orthorhombic ordered AlP₀.₂₅As₀.₇₅ (No. 38), neutral native P interstitial (Pᵢ), 64-atom simulation cell, with respect to the elemental phases; r²SCAN; energy of formation: 3.1 eV
Hf₃SnS₄Se₂Te₂, freestanding sheet; HSE03 (remark: doubtful: the step to a band edge, which was taken from another method's bands, may not hold here); theoretical E_gap: 0.0 eV
tetragonal NaAgCl₂ (No. 123), Se at the Cl position (Se_Cl) (next to 4 Ag and 2 Na), substitution level 1/16; PET-OMat-S (machine-learned potential); substitution energy: 1.8 eV
tetragonal ThCr₂Si₂ (No. 139), neutral H at an interstitial site (Hᵢ), 25-atom supercell; PBEsol; largest displacement magnitude among host-lattice atoms: 0.194 angstrom
triclinic Li₄Si₃GeO₁₀ (No. 1); LDA; mean nearest-neighbour (NN) distance of germanium for a coordination number of 4: 1.742 angstrom
monoclinic Ge₂BiSbTe₅ (No. 8); GLLB-SC; hole effective mass (harmonic mean over directions): 0.076 mₑ
LiAg, thin film exposing the (110) face, roughly 11 Å in thickness, outermost Li sites occupied by Mn; PBEsol; DOS within ~0.2 eV of EF: 0.491 states/eV per atom; spin polarization ratio near the Fermi energy: -39.58 %; highest spin magnetic moment among all atomic sites: 4.135 Bohr magnetons
orthorhombic cesium aluminum bromide(001) surface (No. 62), 5.1 Å thick layer; PET-OMAD-S (machine-learned potential); surface energy per unit area: 0.0 J/m2
trigonal WMoSe₂Te₂ (No. 156); HSE06; theoretical largest energy gap near the Fermi level: 0.965 eV; theoretical HOMO-LUMO gap: 0.965 eV
rhombohedral ordered Mg₀.₅Zn₀.₅O(10-10) surface (No. 166), 5.2 Å thick layer; HSE06@PBE; theoretical E_gap: 2.3 eV; vs experiment: Mg0.5Zn0.5O (alloy, P63mc): band gap 4.5 eV (film)
rhombohedral SrPbTe₂(11-20) surface (No. 166), 7.1 Å thick layer; PBE; CBM depth below vacuum: 3.5 eV
triclinic In₃As₂Sb (No. 1), Cd at the In position (Cd_In) (site 6 of 6), substitution level 1/12; r²SCAN; substitution energy: 0.8 eV
tetragonal Al₄As₃PO₁₆ (No. 82); MACE-MPA-0+D3(BJ) (machine-learned potential); θD from the mean sound velocity: 342.1 K
hexagonal ordered W₀.₈Mo₀.₂N (No. 187), O at the N position (O_N) (site 1 of 3), substitution level 1/20; PBEsol (remark: doubtful); substitution energy: 0.0 eV
hexagonal AgAl (No. 187), Si at the Al position (Si_Al), 12.5% Si doping, -0.8% biaxial strain in the (0001) plane; LDA; unit-cell edge length a: 2.874 angstrom; c-axis length: 4.355 angstrom; doped-site bond distance d_avg, averaged over the 12 nearest neighbours: 2.813 angstrom; relative change in volume per atom: -0.177 %
trigonal lanthanum yttriate (No. 156), neutral Y vacancy defect (Vac_Y), 30-atom supercell; r²SCAN; average outward displacement of the defect's nearest neighbors: 0.140 angstrom; largest displacement magnitude among host-lattice atoms: 0.466 angstrom
orthorhombic palladium monosilicide(010) surface, 3.5 Å thick layer; PBE; DOS within ~0.2 eV of EF: 0.489 states/eV per atom
orthorhombic FeNiB₂(010) surface (No. 26), 11.7 Å thick layer; LDA (remark: doubtful); work function: 5.5 eV
trigonal InGaAl₄N₆ (No. 156), neutral N vacancy defect (Vac_N) (site 1 of 6), 36-atom supercell; LAK; theoretical HOMO-LUMO gap: 0.000 eV
tungstenite (tungsten disulphide) (No. 194), freestanding sheet, thickness of 2 layers; PBE0@PBE; ionization energy: 6.0 eV; vs experiment: WS2 (R3m): ionisation energy 5.74 eV (film, 1 layer)
hexagonal CaAgAs (No. 189); AM05; theoretical E_gap: 0.0 eV
monoclinic ordered MoTe₀.₅S₁.₅ (No. 8); LDA (remark: doubtful); CBM effective mass: 0.56 mₑ
trigonal Sn₂GeSeTe₂ (No. 156), Bi at the Te position (Bi_Te) (6-fold site), 12.5% Bi doping; AM05; theoretical HOMO-LUMO gap: 0.000 eV
monoclinic Pb₂SiGeO₈ (No. 6); PW91; hole effective mass (harmonic mean over directions): 2.895 mₑ